compound	space group	system	method	remark	volume [Å³ per atom]	experimental value
TiRuO3	R-3m	-	r2SCAN	-	10.8	-
Mg2SnO4	C2/m	+1.5% strain applied along the [100] axis	r2SCAN	-	11.5	-
PtGa	Pm-3m	-	r2SCAN	-	14.9	-
Ge5SnS5Se	P3m1	-	LDA	-	20.0	-
Rh8Au	I4/mmm	-1% isotropic strain within the (001) plane	MACE-MPA-0 (machine-learned potential)	-	14.3	-
BaSr4Ca	Amm2	-	optB88-vdW	-	53.5	-
MnGeO3	Cmcm	-	PBEsol	not the ground state	9.7	MnGeO3 (Pbca): volume = 12.07 Å³/atom (diffraction)
ordered RbSr0.5Ca0.5As0.5P0.5	Pm	-	SevenNet-0+D3(BJ) (machine-learned potential)	-	34.6	-
CTe2	Cmce	at a pressure of 3 GPa	rVV10	-	27.1	-
Ga4NAs3	Cm	at 2.5 GPa	SevenNet-0 (machine-learned potential)	-	19.7	-
Fe7Pt	Cmmm	-	MEAM (force field)	doubtful: it relaxed to a cell whose proportions differ from the given one's by over 8%	12.3	-
Pt4NiAg	P4/mmm	ISPIN = 1	r2SCAN	-	14.8	-
Mn2Co4AlGe	P4/mmm	-	PET-OMat-S (machine-learned potential)	-	11.6	-
Co4PtNi4	I4/mmm	-2.4% strain applied along the [100] axis	r2SCAN	-	11.1	-
PbGe3C2	P3m1	-0.75% isotropic strain within the (11-20) plane	PBEsol	-	17.5	-
ordered Hf0.5Ti0.5GeO4	Imm2	+1.5% isotropic strain within the (001) plane	HSE06	-	10.6	-